Simulation summary

formula & space group & case & theory & E$_{f}$ [eV per atom] & observed \\
\hline
MgC$_{2}$ (magnesium dicarbide) & P4$_{2}$/mnm, No. 136 & - & r²SCAN & 0.3 & formation enthalpy 0.304 eV/atom (298 K) \\
MgTi$_{2}$Au & Pmmm, No. 47 & - & r²SCAN & -0.3 & - \\
Mn$_{4}$Fe$_{3}$Se$_{8}$ & P-3m1, No. 164 & - & r²SCAN & -0.6 & - \\
pyrite-type ruthenium diselenide & - & - & r2SCAN+rVV10 & -0.6 & formation enthalpy -160 kJ/mol, or -0.56 eV per atom (at 298 K, from decomposition pressures) \\
P4S10 & Cc & - & r2SCAN+rVV10 & -0.2 & P2S5 (P-1): formation enthalpy -186 kJ/mol \\
Ca$_{4}$AuSb$_{3}$ & P-31m, No. 162 & - & r²SCAN & -1.1 & - \\
Ga$_{2}$HfO$_{3}$ & P2$_{1}$/c, No. 14 & - & r²SCAN & -2.4 & - \\
SrLa$_{3}$SbSe$_{4}$ & Pnma, No. 62 & - & r²SCAN & -2.1 & - \\
ZnRh$_{2}$O$_{5}$ & Cmcm, No. 63 & - & r²SCAN & -0.9 & - \\
Ca$_{2}$TiSe$_{4}$ & Pbca, No. 61 & - & r²SCAN & -1.7 & - \\
Ni$_{3}$TiTe$_{5}$ & P-1, No. 2 & - & r2SCAN+rVV10 & -0.4 & - \\
Sr2AlSbO5 & Pbcm & - & r²SCAN & -2.7 & - \\
FePdPt & P3m1, No. 156 & - & r²SCAN & -0.2 & - \\
LiFe2Ga4 & P4/mmm & - & r²SCAN & -0.2 & - \\
MgSiO$_{3}$ (magnesium metasilicate) & R-3, No. 148 & nonmagnetic calculation & r²SCAN & -2.9 & MgSiO3 (enstatite, Pbca): formation enthalpy -1545.6 kJ/mol (298.15 K) \\
MnOs$_{2}$O$_{6}$ & P4$_{2}$/mnm, No. 136 & - & r2SCAN+U & -1.5 & - \\